Calculated properties

PET-MAD-S 1.6+D3(BJ) (machine-learned potential) gives ordered MoS₀.₂₅Se₁.₇₅ (Pm) (+3% biaxial strain in the (001) plane, other dimensions held) a strain energy per atom of 21.11 meV per atom and a mean in-plane stress (negative in compression) of 5.339 GPa. PBE gives TaGa3 (I4/mmm) a DOS within ~0.2 eV of EF of 0.219 states/eV per atom and a ⟨vF⟩ of 3.733 10⁵ m/s. PBEsol+D3 predicts that cubic AlLaO₃ (at 9 GPa) has a calculated band-gap energy of 3.51 eV. In the lab, AlLaO3 (R-3c) at ambient pressure shows a band gap of 5.6 eV (single crystal, optical measurement). PBE gives Ga₂Co₃CrV₂ (Pn-3m) a volume of 12.1 Å³ per atom. AM05 gives ZnI₂O₆ (P2₁) (+0.75% biaxial strain in the (001) plane) (remark: doubtful: it relaxed to a cell whose proportions differ from the given one's by over 8%) a volume of 13.9 Å³ per atom. HSE06@PBE predicts that ordered Hf₀.₅Zr₀.₅O₂ (P-4m2) (+1.5% biaxial strain in the (001) plane) has a calculated band-gap energy of 6.02 eV. PBE+U predicts that CrYCa₃O₆ (R-3c) has a volume of 13.0 Å³ per atom. HSE06@PBE predicts that a 2D sheet of MoHg₂O₄ has a VBM depth below vacuum of 7.67 eV. r2SCAN gives In₄ZnCdO₈ (F-43m) (at 20 GPa) a me* of 0.23 mₑ. optB88-vdW gives Ni₅Pd₂ (Immm) (on the lattice of Fe2Ni5) a magnetic moment of 0.54 μB per atom. PBEsol predicts that hexagonal La2O3 (P-3m1) (remark: without LO-TO splitting) has a highest optical phonon frequency at Γ of 439 1/cm. Experiment gives it a highest zone-centre phonon of 408 cm⁻¹ (single crystal, Raman spectroscopy). AM05 predicts that AgBa₂Sb (Fm-3m) (remark: without LO-TO splitting) has a highest optical phonon frequency at Γ of 94 1/cm. PBEsol predicts that MgGeN₂ (P3m1) (+1.6% biaxial strain in the (0001) plane) has a strain energy per atom of 5.614 meV per atom and a mean in-plane stress (negative in compression) of 4.691 GPa. rev-vdW-DF2 gives WMo3Te8 (Pmm2) (-2% uniaxial strain along [001]) a volume of 25.1 Å³ per atom. PET-OMat-S (machine-learned potential) gives HgCdSeTe (P3m1) an isotropic shear modulus μ (Hill approximation) of 12.98 GPa, a VRH Young's modulus of 34.89 GPa, a stiffness matrix element C11 of 54.61 GPa, a stiffness matrix element C12 of 30.76 GPa, a stiffness matrix element C13 of 24.71 GPa and a stiffness matrix element C33 of 66.61 GPa. PBE gives Ni₉TbGe₂ (I4₁/amd) a formation energy per atom of -0.34 eV per atom. revPBE gives ordered Ge₀.₂₅Si₀.₇₅ (P-3m1) a calculated lowest direct band-gap energy E_dir of 0.607 eV. PBEsol predicts that Zr₃N₂O₃ (Cmcm) (+1% uniaxial strain along [001]) has a lattice parameter along the a axis of 4.017 Å, a unit cell dimension b of 10.58 Å, a c-axis length of 10.68 Å, a crystal density of 5.118 g cm⁻³, a nearest-neighbor distance averaged over all atoms of 2.095 Å and a shortest bond length from Zr to its first coordination sphere of 2.075 Å. AM05 gives ordered Mg₀.₅Zn₀.₅ (Pm-3m) (at 2.5 GPa) a DOS within ~0.2 eV of EF of 0.308 states/eV per atom and a ⟨vF⟩ of 12.78 10⁵ m/s. HSE06@PBE predicts that CdSe (P63mc) (on the lattice of CdS) has a calculated lowest direct band-gap energy E_dir of 1.779 eV. In experiments on unstrained CdSe (P63mc), the band gap is 1.74 eV (300 K). PET-OMat-S (machine-learned potential) predicts that Co₆MoNb (P-6m2) (at 2.5 GPa) has a volume of 11.6 Å³ per atom. PBE gives HfSiS (P4/nmm) a softest optical mode frequency at q = 0 (negative if unstable) of 94.91 1/cm. LDA predicts that AlNdGe (I4₁md) (+2.4% biaxial strain in the (001) plane, other dimensions held) has a magnetic moment of 1.17 μB per atom. In experiments on unstrained AlNdGe (tetragonal LaPtSi type, I41md), the saturation moment per atom is 0.9367 μB (1.8 K, high-field magnetisation). PET-OMat-S (machine-learned potential) predicts that Ti₂TaZrSi₄ (Pmm2) (at 3 GPa) has a volume of 15.7 Å³ per atom.